{"formula": "YSc2InN4 (yttrium scandium indium nitride)", "sg": "#119", "case": "-2.4% biaxial strain in the (001) plane", "xc": "hybrid DFT (HSE06)", "calculated bandgap energy [eV]": 1.7}
{"formula": "SrPdCuGe2 (strontium palladium copper germanide)", "sg": "#119", "case": "at 12 GPa", "xc": "hybrid DFT (HSE06)", "calculated bandgap energy [eV]": 0.0}
{"formula": "AlMg2In3Y3La3", "sg": "#44", "xc": "HSEsol", "calculated bandgap energy [eV]": 0.0}
{"formula": "SrRuCuSi2 (strontium ruthenium copper silicide)", "sg": "#119", "xc": "DFT (r2SCAN)", "calculated bandgap energy [eV]": 0.0}
{"formula": "ordered MgS0.5Te0.5", "sg": "#160", "case": "+4.5% shear strain between [1-100] and [0001]", "xc": "hybrid DFT (HSE06)", "calculated bandgap energy [eV]": 2.3}
{"formula": "Sr3Ti2ZrO9 (strontium titanium zirconium oxide)", "sg": "#164", "xc": "hybrid DFT (HSE06)", "calculated bandgap energy [eV]": 3.8}
{"formula": "TaIrGe", "sg": "F-43m", "case": "on the lattice of TaIrSi", "xc": "DFT (PBEsol)", "calculated bandgap energy [eV]": 0.9, "experiment": "unstrained TaIrGe (cubic half-Heusler (LiAlSi-type), F-43m): band gap 1.64 eV (ceramic, 300 K, UV-vis diffuse reflectance)"}
{"formula": "Mg-Y-Pd compound Mg2YPd3", "sg": "#123", "xc": "optB88-vdW", "calculated bandgap energy [eV]": 0.0}